{"compound": "MoO3", "space_group": "#19", "measured": "MoO3 (Pnma): volume = 12.68 Å³/atom (293 K, diffraction)", "method": "r²SCAN", "average volume per atom [Å^3/atom]": 14.2}
{"compound": "ordered Ga0.125Al0.875Sb", "space_group": "#156", "method": "r²SCAN", "average volume per atom [Å^3/atom]": 29.4}
{"compound": "SrBON", "space_group": "#14", "measured": "volume = 12.76 Å³/atom (diffraction)", "method": "r²SCAN", "average volume per atom [Å^3/atom]": 12.8}
{"compound": "HfNb4O8", "space_group": "#64", "method": "r²SCAN", "average volume per atom [Å^3/atom]": 12.3}
{"compound": "MgPt2Ga", "space_group": "#139", "method": "r²SCAN", "average volume per atom [Å^3/atom]": 14.9}
{"compound": "HfMo6S14Br6Cl6", "space_group": "#166", "method": "r2SCAN+D4", "average volume per atom [Å^3/atom]": 25.9}
{"compound": "Cs2RbBi2Ta3O12", "space_group": "#8", "method": "r2SCAN+rVV10", "average volume per atom [Å^3/atom]": 19.3}
{"compound": "CrAu4Al", "space_group": "#47", "method": "r²SCAN", "average volume per atom [Å^3/atom]": 16.6}